Calculated properties

Crystal & Space group & System & Theory & Remark & Average volume per atom [Å³ per atom] & measured \\
\hline
wurtzite CdSe & P63mc & - & DFT-r2SCAN & - & 29 & volume = 28.05 Å³/atom (diffraction) \\
MoReS4 & Pm & +1% uniaxial deformation along [100] & DFT (LDA) & - & 17 & - \\
Ge2Ni5Ru3Si2 & P3m1 & -0.8% (0001) biaxial strain & DFT-PBEsol & - & 12 & - \\
Ba2F12TaY & C222 & -1% uniaxial deformation along [010] & PET-OMat-S (machine-learned potential) & - & 16 & - \\
CaCo2O4Sr & I4/mmm & +0.75% (110) biaxial strain & DFT-PBE & - & 13 & - \\
ordered Ga0.5Al0.5Bi & P3m1 & +2% (0001) biaxial strain & PET-OMAD-S (machine-learned potential) & - & 33 & - \\
NbSi8W3 & P2/m & - & DFT-PBEsol & - & 14 & - \\
m-O2Zr & - & +1.5% (001) biaxial strain & DFT-PBE & - & 12 & unstrained O2Zr (P21/c): volume = 11.73 Å³/atom (298 K, diffraction) \\
AlGa2P3 & C222 & +3% (010) biaxial strain & GFN1-xTB (tight binding) & - & 23 & - \\
NbO3Pb & Pm-3m & -3.6% (001) biaxial strain & PET-OMAD-S (machine-learned potential) & - & 13 & - \\
2H-BaCoO3 & P63/mmc & +2% biaxial strain in the (0001) plane & PET-OMat-S (machine-learned potential) & - & 14 & unstrained BaCoO3 (P-6m2): volume = 13.11 Å³/atom (diffraction) \\
ZnSiO3 & C2/m & +2% uniaxial strain along [010] & rigid-ion Morse (force field) & doubtful: it relaxed to a cell whose proportions differ from the given one's by over 8% & 11 & unstrained ZnSiO3 (C2/c): volume = 11.05 Å³/atom (diffraction) \\
W2S3Se & Cm & - & GFN1-xTB (tight binding) & - & 17 & - \\
N2SnZn & R3m & -2% (0001) biaxial strain & r2SCAN+rVV10 & - & 13 & - \\
In2S4Zn & Aem2 & - & PET-OMat-S (machine-learned potential) & - & 25 & In2S4Zn (R3m): volume = 22.90 Å³/atom (diffraction) \\
SrPbZrSnO6 & I-4 & - & DFT-PBEsol & - & 14 & - \\
SnSiO4 & Cmmm & - & DFT-PBEsol & - & 10 & - \\
B2 FeCo & Pm-3m & - & EAM (force field) & - & 11 & volume = 11.66 Å³/atom (diffraction) \\
ordered MoSe1.5Te0.5 & P-6m2 & P3m1 configuration, 15% heteroatomic pairs & PBE+D3(BJ) & - & 21 & - \\
AgInSn2 & P-6m2 & -1% uniaxial deformation along [11-20] & DFT-r2SCAN & - & 26 & - \\
C3TaWZr & P3m1 & - & PET-MAD-S 1.6 (machine-learned potential) & - & 11 & - \\
ordered Ge0.5Si0.5O2 & F-43m & - & PBE+U & - & 19 & - \\
CdPbTe2 & R-3m & - & PET-MAD-S 1.6 (machine-learned potential) & - & 31 & - \\
body-centered cubic Pd & - & - & AM05 & - & 15 & Pd (Fm-3m): volume = 14.75 Å³/atom (diffraction) \\
ε-Mn4N & - & - & PET-OMat-S (machine-learned potential) & - & 11 & volume = 11.57 Å³/atom (diffraction) \\
Ti3V2N5 & R-3m & at 10 GPa & PET-MAD-S 1.6 (machine-learned potential) & - & 9 & - \\
fluorite-type CoSi2 & Fm-3m & - & DFT-PBE & - & 13 & volume = 12.87 Å³/atom (diffraction) \\
Cu4Ga4Gd2Ho & C2/m & - & PBE+U & - & 19 & - \\
CNTaTi & R3m & - & DFT-PBEsol & - & 10 & - \\
LiTe2Ti & P-3m1 & - & DFT-PBEsol & - & 22 & - \\
ordered Ga0.75Al0.25N & Cm & +3% uniaxial deformation along [001] & DFT-PBEsol & - & 11 & - \\
ordered Sn0.75Si0.25 & P-4m2 & -0.8% uniaxial deformation along [110] & PBEsol+D3(BJ) & - & 30 & - \\